Relaxed structures from a DFT study of interstitial Fe in MgAl2O4 (Fd-3m)

They can include metastable forms and reference structures, such as a clean host or a free molecule. Learned potentials proposed many of the starting structures, and made any amorphous part.

A periodic cell (Al24FeMg12O48, charge -2), relaxed in DD-RSH-CAM with forces of up to 0.10 eV/Å left:
85
Lattice="-8.0847 -4.0424 4.0424 -4.0424 4.0424 8.0847 -4.0424 8.0847 -4.0424" pbc="T T T"
Al -5.946 7.988 -2.184
Al -3.974 6.032 -2.049
O -5.846 6.132 -1.977
O -4.083 6.154 -0.156
O -5.819 7.921 -0.201
O -3.871 1.8 -0.135
O -9.979 3.948 -0.129
Al -6.041 6.084 -0.074
Al -2.078 1.967 -0.041
Al -8.07 4.079 -0.008
O -6.143 4.235 0.042
O -7.939 5.958 0.064
Mg -7.112 0.985 0.948
Mg -11.08 5.126 0.961
Mg -6.788 8.948 1.084
O -3.767 -0.137 1.705
O -6.171 6.035 1.844
O -2.159 1.77 1.887
O -10.176 1.889 1.873
O -6.449 2.448 1.884
Al -6.002 4.17 1.921
O -8.063 4.299 1.87
Al -8.109 6.111 1.986
O -12.145 3.897 2.069
O -8.182 -0.112 2.167
O -4.185 4.051 2.192
Al -10.353 7.967 2.168
O -8.166 7.965 2.158
O -10.025 6.13 2.254
Al -3.899 1.482 2.637
Mg -9.104 3.069 2.961
Mg -5.017 7.037 3.035
Mg -5.008 -0.891 3.08
Al -6.392 2.28 3.598
O -8.298 -1.964 3.929
O -10.027 -0.152 3.912
O -5.988 4.038 3.876
O -8.185 6.195 3.946
Al -12.071 4.015 4
Al -3.968 4.102 4.033
O -10.015 7.922 4.002
Al -8.071 8.077 4.033
Al -8.145 -0.093 4.102
Al -10.086 6.037 4.091
O -6.133 8.193 4.132
O -7.925 9.967 4.125
O -8.069 1.868 4.158
O -3.464 2.389 4.152
O -10.204 4.141 4.162
O -12.025 5.929 4.168
O -6.381 -0.334 4.406
Fe -4.975 1.05 4.585
Mg -11.14 9.143 5.031
Mg -11.105 0.976 5.065
Mg -7.086 5.084 5.079
O -12.014 4.145 5.939
O -7.933 8.184 5.925
O -8.175 0.057 6.032
O -3.9 4.206 5.957
O -10.214 5.927 5.958
Al -8.119 1.969 6.076
O -8.198 3.868 6.099
Al -10.103 4.011 6.059
Al -12.106 6.078 6.066
O -5.912 6.195 6.111
O -6.271 1.734 6.153
O -10.023 2.147 6.176
O -13.966 6.188 6.211
O -12.211 7.992 6.174
Mg -5.002 2.947 6.96
Mg -9.071 7.063 7.083
Mg -9.295 -1.098 7.174
O -8.212 2.146 7.931
O -9.981 3.945 7.943
O -12.233 6.197 7.939
Al -8.024 4.03 7.992
Al -10.072 2.08 8.122
O -6.076 4.1 8.073
Al -14.113 6.07 8.061
O -10.11 0.276 8.245
O -11.976 1.96 8.232
O -10.207 1.974 10.046
Al -10.079 0.053 10.103
Al -12.108 2.03 10.128
Al -14.12 4.018 10.09

A periodic cell (Al24FeMg12O48, charge -2, net moment 2 μB), relaxed in DD-RSH-CAM with forces of up to 0.11 eV/Å left:
85
Lattice="-8.0847 -4.0424 4.0424 -4.0424 4.0424 8.0847 -4.0424 8.0847 -4.0424" pbc="T T T"
Al -5.962 8.024 -2.171
Al -3.981 6.037 -2.067
O -5.861 6.146 -1.998
O -4.077 6.127 -0.161
O -5.812 7.891 -0.234
Al -2.059 1.954 -0.082
O -9.957 3.979 -0.118
Al -6.035 6.078 -0.1
O -3.913 1.837 -0.006
Al -8.077 4.112 -0.03
O -6.154 4.234 0.031
O -7.943 6.03 0.046
Mg -11.096 5.135 0.948
Mg -7.151 0.985 0.955
Mg -6.564 8.907 1.151
O -2.044 1.796 1.738
O -3.8 0.015 1.818
O -8.076 4.31 1.811
O -6.131 6.022 1.801
O -10.172 1.898 1.87
O -6.429 2.4 1.904
Al -6.094 4.159 1.909
Al -8.1 6.126 1.971
O -8.208 -0.126 2.148
O -12.137 3.892 2.067
O -8.054 7.978 2.134
O -4.157 3.802 2.21
O -10.026 6.135 2.237
Al -3.873 1.849 2.322
Mg -9.07 3.068 2.964
Mg -5.073 -0.831 3.068
Mg -5.025 6.985 3.068
Al -6.356 2.364 3.649
O -6.245 4.152 3.718
O -8.288 -1.968 3.881
O -10.04 -0.142 3.886
O -3.038 2.178 3.913
O -8.193 6.209 3.922
Al -12.054 3.994 3.986
O -10.011 7.886 3.997
Al -8.067 8.083 4.016
Al -8.16 -0.09 4.091
Al -10.081 6.026 4.085
O -6.123 8.196 4.135
O -7.924 9.973 4.122
O -8.043 1.865 4.186
Al -3.904 3.847 4.153
O -10.193 4.127 4.17
O -12.01 5.91 4.178
O -6.391 -0.31 4.407
Fe -4.826 1.268 4.775
Mg -11.119 9.147 4.981
Mg -11.124 0.925 5.088
Mg -7.143 5.083 5.076
O -12.053 4.135 5.939
O -7.939 8.181 5.915
O -8.244 0.021 6.034
O -3.832 4.191 6.015
O -10.208 5.913 5.966
Al -8.163 1.956 6.12
O -8.23 3.875 6.148
Al -10.124 4 6.074
Al -12.084 6.097 6.077
O -5.95 6.171 6.112
Al -14.084 8.173 6.096
Al -6.411 -0.148 6.21
O -10.06 2.13 6.19
O -13.937 6.238 6.244
O -12.182 8.02 6.175
O -6.375 1.653 6.327
Mg -5.041 2.94 6.925
Mg -9.078 7.066 7.079
Mg -9.347 -1.165 7.212
O -12.221 6.219 7.94
O -8.277 2.174 8.002
O -10.032 3.944 7.953
Al -8.07 4.036 8.049
Al -10.124 2.061 8.143
O -6.146 4.074 8.067
Al -14.106 6.092 8.076
O -12.004 1.871 8.233
O -10.104 0.261 8.294
O -10.214 2.006 10.05
Al -12.117 2.009 10.11
Al -14.129 4.02 10.083

A periodic cell (Al24FeMg12O48, charge -2, net moment 2 μB), relaxed in DD-RSH-CAM with forces of up to 0.14 eV/Å left:
85
Lattice="-8.0847 -4.0424 4.0424 -4.0424 4.0424 8.0847 -4.0424 8.0847 -4.0424" pbc="T T T"
Al -5.95 8.018 -2.166
Al -3.975 6.032 -2.065
O -5.855 6.141 -1.999
O -4.071 6.119 -0.16
O -5.797 7.886 -0.233
Al -2.042 1.949 -0.075
O -9.959 3.976 -0.126
Al -6.029 6.073 -0.101
Al -8.079 4.112 -0.036
O -6.158 4.226 0.036
O -7.94 6.034 0.038
O -3.923 1.848 0.08
Mg -7.157 0.985 0.961
Mg -11.097 5.12 0.951
Mg -6.563 8.908 1.134
O -2.01 1.787 1.733
O -3.784 0.002 1.829
O -8.089 4.322 1.798
O -6.129 6.018 1.792
O -10.168 1.896 1.872
O -6.46 2.402 1.925
Al -6.106 4.156 1.917
Al -8.1 6.133 1.963
O -12.127 3.883 2.067
O -8.035 7.984 2.125
O -8.213 -0.126 2.153
O -4.165 3.8 2.209
O -10.028 6.145 2.227
Al -3.86 1.859 2.253
Mg -9.058 3.07 2.959
Mg -5.075 -0.83 3.067
Mg -5.03 6.986 3.064
Al -6.361 2.385 3.669
O -6.275 4.169 3.718
O -8.277 -1.974 3.874
O -10.042 -0.147 3.893
O -3.039 2.159 3.883
O -8.197 6.216 3.913
Al -12.045 3.988 3.99
O -10.008 7.885 3.989
Al -8.067 8.087 4.007
Al -8.165 -0.085 4.088
Al -10.076 6.028 4.08
O -6.124 8.194 4.137
O -7.922 9.971 4.12
O -8.051 1.871 4.203
Al -3.906 3.804 4.154
O -10.186 4.13 4.168
O -12.002 5.911 4.176
O -6.395 -0.284 4.401
Fe -4.819 1.268 4.757
Mg -11.113 9.147 4.975
Mg -11.12 0.928 5.096
Mg -7.152 5.095 5.074
O -12.044 4.135 5.94
O -7.939 8.175 5.918
O -8.251 0.023 6.031
O -3.835 4.184 6.01
O -10.201 5.917 5.969
Al -8.171 1.962 6.124
Al -10.124 4.009 6.082
Al -12.081 6.098 6.074
O -5.965 6.169 6.129
Al -14.083 8.172 6.091
Al -6.428 -0.144 6.206
O -10.06 2.138 6.194
O -8.229 3.894 6.167
O -13.935 6.233 6.234
O -12.182 8.019 6.168
O -6.387 1.655 6.334
Mg -5.048 2.935 6.918
Mg -9.073 7.062 7.093
Mg -9.34 -1.168 7.212
O -12.222 6.218 7.937
O -8.285 2.171 8.009
O -10.029 3.948 7.966
Al -10.132 2.06 8.144
Al -8.07 4.024 8.066
O -6.148 4.075 8.063
Al -14.106 6.09 8.07
O -12.005 1.889 8.239
O -10.115 0.257 8.288
Al -12.117 2.007 10.107
O -10.217 2.002 10.052
Al -14.13 4.021 10.084

A periodic cell (Al24FeMg12O48, charge +5, net moment 3 μB), relaxed in HSE06 with forces of up to 0.14 eV/Å left:
85
Lattice="-8.0847 -4.0424 4.0424 -4.0424 4.0424 8.0847 -4.0424 8.0847 -4.0424" pbc="T T T"
Al -2.044 4.047 -1.968
Al -4.039 6.101 -2.014
O -6.053 6.222 -1.888
O -9.954 3.959 -0.067
O -4.196 6.261 -0.107
O -6.224 8.046 -0.091
Al -2.071 2.008 -0.007
Al -8.077 3.927 0.04
Al -6.032 6.072 0.009
O -4.006 1.844 0.133
O -6.204 4.227 0.133
O -7.997 6.262 0.098
Mg -11.108 5.099 0.99
Mg -7.05 0.962 1.059
O -8.171 8.043 1.847
Mg -6.265 8.554 1.797
O -10.225 1.896 1.907
O -2.203 1.896 1.897
O -7.966 4.207 1.894
O -6.188 6.071 1.908
Al -1.99 0.046 1.984
Al -4.079 2.082 1.969
Al -6.061 4.064 2.042
Al -8.102 6.042 2.049
O -5.963 2.162 2.15
O -9.963 6.193 2.125
Mg -4.453 -1.84 2.248
O -8.243 -0.112 2.156
O -4.003 0.091 2.199
O -4.163 3.931 2.193
O -12.275 3.979 2.168
Mg -9.082 3.017 3.009
Mg -4.953 6.975 3.15
O -9.879 7.965 3.849
O -4.171 1.892 3.946
O -8.146 6.238 3.898
O -8.251 -1.902 3.958
O -10.094 -0.117 3.958
Al -8.255 -0.03 4.04
Fe -4.141 0.107 4.042
Al -6.15 2.081 4.037
O -5.927 3.921 3.956
Al -12.01 4.095 4.015
Al -10.07 6.056 4.029
O -6.218 8.243 3.964
O -5.909 0.113 4.14
O -7.98 1.835 4.118
Al -4.035 4.102 4.097
O -10.179 4.152 4.163
O -11.981 5.99 4.15
Al -8.069 8.106 4.175
O -8.001 10.007 4.183
Mg -10.94 9.01 4.933
Mg -11.166 1.039 5.071
Mg -7.077 5.06 5.051
O -7.976 0.072 5.912
O -6.231 1.876 5.943
O -12.169 4.18 5.909
O -10.211 5.962 5.941
Al -8.125 1.985 6.024
O -3.977 4.126 5.972
O -7.99 8.215 5.996
Al -6.123 -0.015 6.076
O -8.201 3.88 6.123
Al -10.113 4.039 6.062
Al -12.079 6.14 6.063
O -10.002 2.119 6.19
O -5.997 6.192 6.177
O -13.955 6.282 6.213
O -12.191 8.164 6.222
Mg -9.153 -1.045 7.079
Mg -5.089 3.006 7.064
Mg -9.126 7.076 7.114
O -10.007 3.919 7.947
Al -8.118 4.042 7.938
O -12.188 6.162 7.981
Al -10.146 1.996 8.087
O -8.216 2.145 8.141
Al -14.143 6.129 8.122
O -10.247 0.086 8.201
O -6.267 4.124 8.221
O -12.007 1.883 8.257
O -10.288 1.878 10.003
Al -10.182 -0.008 10.116
Al -12.145 2.018 10.16

A periodic cell (Al24FeMg12O48, charge +4, net moment 4 μB), relaxed in HSE06 with forces of up to 0.13 eV/Å left:
85
Lattice="-8.0847 -4.0424 4.0424 -4.0424 4.0424 8.0847 -4.0424 8.0847 -4.0424" pbc="T T T"
Al -2.033 4.047 -2.002
Al -4.04 6.08 -2.032
O -6.052 6.213 -1.907
O -9.972 3.959 -0.078
O -4.185 6.227 -0.13
O -6.088 8.034 -0.08
Al -2.054 2.025 -0.02
Al -8.082 4.019 0.038
Al -6.031 6.062 -0.001
O -3.979 1.873 0.109
O -6.184 4.219 0.12
O -7.983 6.135 0.107
Mg -7.066 0.991 1.025
Mg -11.124 5.079 0.987
Mg -6.239 8.495 1.841
O -10.221 1.901 1.897
O -2.187 1.905 1.882
O -7.963 4.204 1.906
O -6.17 6.075 1.909
Al -1.991 0.043 1.965
Al -4.078 2.1 1.958
Al -6.057 4.096 2.018
Al -8.101 6.044 2.047
O -8.168 8 2
O -8.219 -0.103 2.144
O -3.979 0.1 2.063
O -5.986 2.184 2.112
O -12.268 3.959 2.143
O -4.169 3.961 2.148
O -9.99 6.161 2.139
Al -10.191 7.998 2.099
Mg -4.438 -1.809 2.269
Mg -9.111 3.045 3.004
Mg -4.934 6.929 3.171
O -10.06 -0.104 3.935
O -4.217 2.075 3.908
O -5.965 3.981 3.933
O -8.176 6.195 3.914
O -9.917 7.932 3.888
O -8.229 -1.884 3.954
Al -8.204 -0.004 4.037
Al -6.173 2.17 3.962
Al -12.085 4.078 4.021
O -6.178 8.221 3.995
Fe -4.064 0.19 4.058
O -8.012 1.891 4.134
Al -4.03 4.015 4.085
Al -10.082 6.02 4.059
Al -8.067 8.089 4.086
O -10.221 4.132 4.183
O -11.991 5.979 4.167
O -7.992 9.994 4.161
O -6.112 0.224 4.253
Mg -11.152 1.034 5.043
Mg -10.962 8.994 4.95
Mg -7.097 5.067 5.078
O -6.211 1.837 5.89
O -12.164 4.164 5.949
O -7.983 8.204 5.949
O -8.006 0.09 5.959
Al -8.168 1.985 6.035
O -3.964 4.124 5.978
O -10.216 5.946 5.965
Al -10.126 4.031 6.081
Al -12.085 6.138 6.08
O -10.025 2.116 6.198
O -8.193 3.868 6.163
O -5.972 6.194 6.167
O -13.968 6.255 6.213
O -12.208 8.15 6.208
Mg -9.158 -1.06 7.096
Mg -5.053 3.005 7.063
Mg -9.11 7.087 7.094
O -10.014 3.908 7.964
Al -8.115 4.045 8.02
O -12.196 6.21 7.98
Al -10.145 1.98 8.094
O -8.204 2.123 8.114
Al -14.13 6.132 8.122
O -10.229 0.082 8.214
O -6.229 4.129 8.188
O -11.99 1.84 8.268
O -10.269 1.884 10.017
Al -10.171 -0.018 10.118
Al -12.133 2.012 10.151

A periodic cell (Al24FeMg12O48, net moment 2 μB), relaxed in HSE06 with forces of up to 0.17 eV/Å left:
85
Lattice="-8.0847 -4.0424 4.0424 -4.0424 4.0424 8.0847 -4.0424 8.0847 -4.0424" pbc="T T T"
Al -4.029 6.067 -2.063
O -5.929 6.181 -1.965
O -4.117 6.169 -0.153
O -5.883 7.949 -0.191
Al -2.025 1.993 -0.067
O -9.969 3.964 -0.099
Al -6.045 6.085 -0.069
Al -8.065 4.073 -0.015
O -3.922 1.911 0.068
O -6.144 4.205 0.056
O -7.957 5.968 0.099
Mg -7.079 1.01 0.972
Mg -11.121 5.096 0.968
Mg -6.703 8.958 1.155
O -2.071 1.878 1.79
Al -1.985 -0.002 1.938
O -3.909 0.116 1.86
O -10.207 1.911 1.876
O -7.934 4.176 1.907
Al -5.99 4.154 1.915
O -6.145 6.017 1.856
Al -3.973 2.019 1.994
O -5.97 2.242 1.997
Al -8.087 6.08 2.007
O -8.179 -0.093 2.13
O -12.192 3.927 2.087
O -4.123 3.96 2.104
O -8.172 7.958 2.134
O -10.01 6.117 2.193
Mg -9.174 3.095 2.962
Mg -5.017 7.055 3.047
Mg -5.043 -0.941 3.065
Al -6.421 2.307 3.749
O -3.563 2.239 3.831
O -8.242 -1.948 3.886
O -10.016 -0.122 3.885
O -5.95 4.04 3.852
O -8.184 6.175 3.926
Al -12.094 4.035 4.003
Al -3.955 4.054 4.037
O -10.014 7.927 3.97
Al -8.082 8.089 4.022
Al -8.139 -0.066 4.064
O -8.095 1.918 4.125
Al -10.093 6.043 4.071
O -6.149 8.213 4.116
O -7.955 9.994 4.122
O -10.217 4.152 4.168
O -12.025 5.948 4.162
O -6.319 -0.164 4.309
Fe -4.828 1.233 4.616
Mg -11.08 1.021 5.021
Mg -11.123 9.123 5.022
Mg -7.084 5.08 5.057
O -12.041 4.168 5.944
O -3.913 4.164 5.937
O -7.961 8.198 5.915
O -8.144 0.073 5.986
O -10.202 5.943 5.961
O -6.312 1.773 6.134
Al -8.138 1.988 6.111
O -8.195 3.917 6.144
Al -10.113 4.036 6.068
Al -12.088 6.099 6.074
O -5.944 6.191 6.12
Al -6.271 -0.104 6.167
O -10.022 2.153 6.182
O -13.965 6.238 6.213
O -12.2 8.007 6.18
Mg -5.05 2.969 6.987
Mg -9.225 -1.077 7.128
Mg -9.076 7.09 7.052
O -8.228 2.162 7.996
O -9.995 3.956 7.958
O -12.208 6.209 7.981
Al -10.095 2.061 8.115
Al -8.072 4.045 8.057
O -6.168 4.122 8.114
Al -14.127 6.094 8.081
O -10.141 0.209 8.231
O -11.991 1.922 8.199
O -10.211 1.96 10.027
Al -10.074 0.055 10.116
Al -12.114 2.026 10.098
Al -14.135 4.047 10.075

A periodic cell (Al24FeMg12O48, charge -1, net moment 3 μB), relaxed in HSE06 with forces of up to 0.24 eV/Å left:
85
Lattice="-8.0847 -4.0424 4.0424 -4.0424 4.0424 8.0847 -4.0424 8.0847 -4.0424" pbc="T T T"
Al -4.007 6.076 -2.067
O -5.907 6.18 -1.984
O -4.099 6.174 -0.164
O -5.858 7.945 -0.216
Al -2.072 1.953 -0.092
O -9.962 3.98 -0.092
Al -6.036 6.091 -0.08
Al -8.055 4.092 -0.018
O -6.135 4.227 0.024
O -3.933 1.877 0.051
O -7.948 5.986 0.103
Mg -11.086 5.192 0.947
Mg -7.098 0.993 0.972
Mg -6.683 9.022 1.074
O -2.076 1.839 1.752
O -6.102 5.988 1.843
Al -1.974 -0.014 1.914
O -3.904 0.087 1.859
O -10.189 1.918 1.888
O -5.937 2.275 1.863
Al -5.961 4.143 1.895
O -7.912 4.174 1.902
Al -3.982 1.978 2.04
Al -8.043 6.083 2.023
O -8.191 -0.117 2.145
O -12.162 3.943 2.064
O -4.092 3.944 2.097
Al -10.473 7.884 2.198
O -7.96 7.937 2.17
O -9.955 6.062 2.283
Mg -9.145 3.092 2.978
Mg -5.028 7.057 3.043
Mg -5.1 -0.88 3.108
Al -6.376 2.192 3.625
O -8.336 -2.03 3.85
O -3.434 2.246 3.833
O -5.926 3.975 3.821
O -10.044 -0.147 3.877
Al -12.079 4.04 3.984
Al -3.946 4.013 4.032
O -8.132 6.157 3.959
O -9.984 7.887 3.997
Al -8.037 8.076 4.023
Al -8.183 -0.128 4.087
O -8.088 1.872 4.134
Al -10.045 6.013 4.115
O -7.931 9.989 4.125
O -10.206 4.133 4.19
O -12.019 5.952 4.161
O -6.105 8.224 4.15
O -6.466 -0.533 4.451
Fe -4.944 1.083 4.885
Mg -11.075 1.016 5.017
Mg -7.054 4.998 5.04
Mg -11.115 9.129 5
O -3.93 4.13 5.93
O -12.047 4.173 5.941
O -7.951 8.203 5.918
O -8.254 0.046 6.041
O -10.199 5.93 5.98
Al -8.16 1.967 6.119
O -8.21 3.892 6.146
Al -10.124 4.019 6.081
Al -12.084 6.107 6.075
O -5.977 6.175 6.092
O -10.045 2.149 6.191
O -13.953 6.25 6.222
O -12.187 8.017 6.178
O -6.357 1.694 6.296
Mg -5.055 2.95 7.016
Mg -9.064 7.084 7.057
Mg -9.363 -1.137 7.183
O -8.265 2.162 8.016
O -10.019 3.946 7.961
O -12.2 6.221 7.982
Al -10.116 2.062 8.138
Al -8.089 4.026 8.065
O -6.196 4.081 8.097
Al -14.111 6.103 8.088
O -12.012 1.909 8.202
O -10.134 0.241 8.268
Al -10.074 0.069 10.131
Al -12.145 1.997 10.093
O -10.241 1.966 10.052
Al -14.135 4.038 10.077

A periodic cell (Al24FeMg12O48, charge -2, net moment 2 μB), relaxed in HSE06 with forces of up to 0.19 eV/Å left:
85
Lattice="-8.0847 -4.0424 4.0424 -4.0424 4.0424 8.0847 -4.0424 8.0847 -4.0424" pbc="T T T"
Al -5.967 8.031 -2.163
Al -3.983 6.04 -2.062
O -5.869 6.141 -2
O -4.074 6.123 -0.153
O -5.818 7.897 -0.233
Al -2.066 1.959 -0.073
O -9.964 3.982 -0.112
Al -6.035 6.078 -0.1
O -3.932 1.847 0.021
Al -8.073 4.105 -0.028
O -6.148 4.228 0.032
O -7.946 6.023 0.048
Mg -11.101 5.137 0.95
Mg -7.149 0.977 0.957
Mg -6.582 8.895 1.162
O -2.037 1.802 1.745
O -3.821 0.005 1.826
O -8.06 4.29 1.827
O -6.133 6.032 1.808
O -10.169 1.9 1.876
O -6.384 2.374 1.909
Al -6.073 4.151 1.917
Al -8.1 6.121 1.974
O -8.21 -0.12 2.144
O -12.132 3.896 2.065
O -8.089 7.986 2.126
O -4.156 3.811 2.208
O -10.018 6.131 2.223
Al -3.909 1.844 2.325
Mg -9.064 3.062 2.968
Mg -5.065 -0.832 3.075
Mg -5.025 6.99 3.068
Al -6.33 2.339 3.673
O -6.206 4.147 3.748
O -8.288 -1.976 3.881
O -10.047 -0.138 3.893
O -3.033 2.176 3.921
O -8.187 6.203 3.922
Al -12.055 3.998 3.986
O -10.007 7.902 3.994
Al -8.074 8.086 4.015
Al -8.163 -0.084 4.091
Al -3.933 3.829 4.144
Al -10.08 6.03 4.079
O -6.128 8.197 4.124
O -7.93 9.979 4.119
O -8.053 1.868 4.182
O -10.186 4.125 4.164
O -12.005 5.919 4.17
O -6.386 -0.305 4.377
Fe -4.809 1.286 4.743
Mg -11.123 9.145 4.982
Mg -11.129 0.923 5.095
Mg -7.144 5.082 5.079
O -12.057 4.139 5.942
O -7.948 8.177 5.919
O -8.226 0.023 6.037
O -3.86 4.172 6.005
O -10.199 5.919 5.968
Al -6.051 8.066 6.041
Al -8.162 1.954 6.111
O -8.228 3.883 6.143
Al -10.126 4.004 6.071
Al -12.084 6.098 6.074
O -5.967 6.172 6.114
Al -14.089 8.166 6.089
Al -6.367 -0.131 6.189
O -10.066 2.13 6.184
O -13.944 6.236 6.241
O -12.176 8.019 6.171
O -6.353 1.685 6.289
Mg -5.037 2.939 6.934
Mg -9.08 7.068 7.084
Mg -9.336 -1.162 7.207
O -8.268 2.167 7.997
O -10.034 3.944 7.958
O -12.215 6.216 7.951
Al -10.128 2.058 8.138
Al -8.076 4.035 8.051
O -6.153 4.072 8.066
Al -14.108 6.096 8.076
O -12.012 1.882 8.229
O -10.101 0.259 8.283
Al -12.124 2.008 10.107
O -10.217 2.001 10.057

A periodic cell (Al24FeMg12O48, charge +4, net moment 2 μB), relaxed in DD-RSH-CAM with forces of up to 0.12 eV/Å left:
85
Lattice="-8.0847 -4.0424 4.0424 -4.0424 4.0424 8.0847 -4.0424 8.0847 -4.0424" pbc="T T T"
Al -2.045 4.045 -1.978
Al -4.045 6.099 -2.016
O -6.035 6.221 -1.887
O -9.966 3.963 -0.072
O -4.197 6.259 -0.109
O -6.234 8.027 -0.082
Al -2.072 2.008 -0.002
Al -8.084 3.97 0.035
Al -6.041 6.068 0.011
O -3.999 1.849 0.138
O -6.206 4.228 0.13
O -7.985 6.212 0.1
Mg -11.112 5.112 0.997
Mg -7.058 0.972 1.051
Mg -6.285 8.57 1.789
O -10.225 1.9 1.907
O -2.193 1.901 1.889
O -7.967 4.219 1.89
O -6.183 6.054 1.906
O -8.16 8.013 1.888
Al -2.011 0.049 1.992
Al -4.089 2.062 1.993
Al -6.065 4.052 2.039
Al -8.102 6.059 2.045
O -8.25 -0.12 2.149
O -5.986 2.171 2.13
O -9.968 6.198 2.142
O -3.977 0.098 2.161
O -4.172 3.925 2.175
O -12.284 3.977 2.181
Mg -4.49 -1.8 2.272
Mg -9.073 3.024 3.012
Mg -4.963 6.963 3.144
O -8.253 -1.895 3.941
O -10.077 -0.119 3.943
O -4.204 1.942 3.902
O -5.941 3.911 3.946
O -8.159 6.236 3.905
O -9.892 7.972 3.858
Al -8.239 -0.027 4.034
Fe -4.118 0.082 4.041
Al -6.116 2.059 4.034
Al -12.009 4.088 4.023
Al -10.071 6.065 4.03
O -6.21 8.249 3.978
O -7.967 1.836 4.121
Al -4.039 4.041 4.086
Al -8.071 8.111 4.144
O -5.906 0.139 4.17
O -10.187 4.154 4.177
O -11.978 5.982 4.164
O -7.989 10.01 4.186
Mg -10.954 9.026 4.942
Mg -11.16 1.027 5.07
Mg -7.076 5.056 5.051
O -7.964 0.078 5.908
O -12.172 4.183 5.913
O -10.219 5.957 5.945
O -6.237 1.896 5.964
Al -8.106 1.991 6.026
O -3.968 4.12 5.964
O -7.982 8.217 5.975
Al -6.096 0.004 6.065
O -8.204 3.884 6.149
Al -10.097 4.038 6.07
Al -12.078 6.14 6.077
O -9.991 2.118 6.189
O -5.992 6.192 6.179
O -13.944 6.277 6.23
O -12.204 8.167 6.218
Mg -9.141 -1.049 7.075
Mg -5.083 3.012 7.069
Mg -9.121 7.079 7.112
O -10.014 3.91 7.945
Al -8.119 4.044 7.974
O -12.191 6.193 7.984
Al -10.153 1.978 8.079
O -8.23 2.149 8.144
Al -14.133 6.139 8.13
O -10.248 0.075 8.197
O -12.011 1.856 8.241
O -6.26 4.13 8.223
O -10.294 1.855 9.977
Al -10.179 -0.015 10.108
Al -12.147 2.005 10.142

A periodic cell (Al24FeMg12O48, charge +4, net moment 4 μB), relaxed in DD-RSH-CAM with forces of up to 0.16 eV/Å left:
85
Lattice="-8.0847 -4.0424 4.0424 -4.0424 4.0424 8.0847 -4.0424 8.0847 -4.0424" pbc="T T T"
Al -2.04 4.045 -2.002
Al -4.039 6.082 -2.032
O -6.034 6.219 -1.9
O -9.971 3.96 -0.08
O -4.183 6.232 -0.132
O -6.077 8.029 -0.065
Al -2.062 2.015 -0.016
Al -8.082 4.02 0.034
Al -6.026 6.065 0
O -3.982 1.864 0.121
O -6.189 4.227 0.122
O -7.969 6.153 0.101
Mg -7.071 0.992 1.025
Mg -11.125 5.083 0.99
O -10.224 1.898 1.891
O -2.191 1.901 1.88
O -7.967 4.219 1.896
O -6.174 6.066 1.906
Mg -6.222 8.499 1.858
Al -1.988 0.041 1.957
Al -4.084 2.103 1.963
Al -6.061 4.098 2.01
Al -8.101 6.054 2.048
O -8.153 7.993 1.999
O -3.956 0.095 2.076
O -5.998 2.194 2.114
O -4.18 3.959 2.149
O -9.989 6.175 2.144
Al -10.198 8.006 2.113
O -8.232 -0.106 2.151
O -12.271 3.958 2.151
Mg -4.452 -1.806 2.27
Mg -9.109 3.046 3.002
Mg -4.939 6.921 3.169
O -10.074 -0.109 3.93
O -4.241 2.077 3.886
O -5.972 3.988 3.924
O -8.186 6.203 3.914
O -9.919 7.94 3.891
O -8.237 -1.879 3.951
Al -8.249 -0.005 4.041
Al -6.171 2.194 3.962
Al -12.087 4.078 4.027
O -6.182 8.228 3.991
Fe -4.021 0.187 4.066
O -8.001 1.876 4.128
Al -4.033 4.015 4.083
Al -10.085 6.023 4.059
Al -8.067 8.094 4.084
O -6.081 0.165 4.234
O -10.225 4.137 4.19
O -11.986 5.976 4.176
O -7.989 9.993 4.165
Mg -10.959 9.005 4.962
Mg -11.155 1.037 5.052
Mg -7.101 5.074 5.08
O -8.006 0.092 5.943
O -6.206 1.804 5.853
O -12.167 4.169 5.948
O -7.977 8.205 5.94
Al -8.148 1.986 6.028
O -3.965 4.123 5.972
O -10.221 5.943 5.964
Al -10.112 4.029 6.084
Al -12.082 6.135 6.084
O -10.007 2.118 6.2
O -8.194 3.862 6.172
O -5.973 6.197 6.175
O -13.954 6.258 6.224
O -12.211 8.159 6.216
Mg -5.065 2.987 7.045
Mg -9.157 -1.061 7.097
Mg -9.109 7.086 7.098
O -10.009 3.906 7.96
Al -8.113 4.04 8.024
O -12.197 6.219 7.979
Al -10.144 1.977 8.091
O -8.209 2.129 8.124
Al -14.129 6.141 8.123
O -10.239 0.08 8.213
O -6.23 4.132 8.189
O -11.988 1.838 8.267
O -10.274 1.867 10.002
Al -10.177 -0.022 10.115
Al -12.133 2.01 10.152
